Computed values

Task: estimate the EAM (force field) result for Ti1 W1 (space group Pm-3m, #221) (remark: without LO-TO splitting).
Answer: top zone-centre optical mode 251 cm⁻¹

Q: What does SevenNet-0+D3(BJ) (machine-learned potential) give for Hf2 Se6 Zr1 (space group P-3m1, #164) ((0001) biaxial strain, ε = -0.8%)?
A: The mean atomic volume is 24 Å3/atom.

Task: estimate the PET-OMat-S (machine-learned potential) result for Co1 Fe2 Ni1 (space group P2/m, #10).
Answer: wavenumber of the lowest-lying optical phonon at the Brillouin zone centre (negative if imaginary) 78.53 cm⁻¹

Q: What does MACE-MPA-0 (machine-learned potential) give for KCu3VS4 (space group P-43m)?
A: The E_form is -0.6 eV per atom.

Task: estimate the PBE result for Ga1 O6 Y3 (space group R3, #146).
Answer: wavenumber of the lowest-lying optical phonon at the Brillouin zone centre (negative if imaginary) 143.5 cm⁻¹

Task: estimate the WC result for Fe2CoPd (space group P4/mmm).
Answer: electronic DOS in a window of about ±0.2 eV centered on the Fermi energy 0.747 states/eV per atom, average Fermi velocity 3.341 10⁵ m/s, spin polarization around the Fermi energy -60.01 % and maximum local spin moment 2.807 Bohr magnetons

Task: estimate the MACE-MPA-0 (machine-learned potential) result for NaCl-type YSb (at 3 GPa).
Answer: mean atomic volume 29 Å3/atom
In experiments on YSb (Fm-3m) at ambient pressure, the volume is 29.28 Å³/atom (diffraction).

Task: estimate the r2SCAN result for Al1 Ga1 In1 P3 (space group Cm, #8) (-3% strain applied along the [010] axis).
Answer: computed min. direct gap 1.758 eV